Computed values

- BaZn2AsSb (space group P4/nmm), (100) surface, 9.7 Å film: HSE06 (remark: doubtful: it includes the strain energy of another functional's geometry) surface energy 0.45 J/m²
- KCuTe (potassium copper telluride) (space group #187), neutral K vacancy defect, 24-atom host supercell, chemical potentials taken from the elemental phases: r2SCAN+rVV10 (remark: doubtful) defect formation energy 2.18 eV
- ZnTe (space group P-3m1), neutral Te-on-Zn antisite, 36-atom cell, Zn-rich: PET-MAD-S 1.6 (machine-learned potential) (remark: doubtful: it includes the strain energy of another functional's geometry) defect formation energy 3.99 eV
- Bi2OS2 (space group C2/m), sheet, 2 layers: HISS+SOC computed band gap 2.15 eV [lab value: bulk Bi2OS2 (tetragonal layered, CeOBiS2 type, P4/nmm): band gap 0.99 eV (powder, diffuse reflectance)]
- Cu2BiO4 (copper bismuth oxide) (space group #15), Te atom occupying a Bi lattice site, 1 out of 4: r²SCAN lattice constant a 8.217 Å, lattice constant b 9.784 Å, lattice constant c 5.694 Å, mean distance from the doped site to its 8 nearest neighbours 2.370 Å, change in volume per atom -0.715 %
- Fr2ZnTe2 (francium zinc telluride) (space group #15), neutral H in an interstitial position, supercell size: 30 atoms: GGA-PBEsol computed gap between filled and empty levels 0.444 eV
- intermetallic Co2NiCu5 (space group #25), neutral antisite Co on the Cu sublattice (site 4 of 5), 32-atom host supercell, chemical potentials taken from the elemental phases: r2SCAN+rVV10 defect formation energy 0.31 eV
- BaAu3Ge (barium gold germanide) (space group #129), In atom occupying an Au lattice site (site 1 of 3), In doping level: 16.7%: r²SCAN density of states within about 0.4 eV of the Fermi level 0.408 states/eV per atom
- Pb2Bi2Se5 (lead bismuth selenide) (space group #164): PBE0 computed widest gap near the Fermi level 1.508 eV, computed gap between filled and empty levels 1.508 eV
- intermetallic LaPt, (110) thin film, slab thickness of about 13 Å: PBEsol+SOC computed band gap 0.00 eV
- intermetallic Ba3Ir4In4 (space group #121), neutral antisite Ir on the In sublattice, supercell size: 33 atoms: GGA-PBEsol density of states within about 0.4 eV of the Fermi level 0.657 states/eV per atom
- Mg5Ag4Cu (space group P4/mmm): r²SCAN density of states within about 0.2 eV of the Fermi level 0.257 states/eV per atom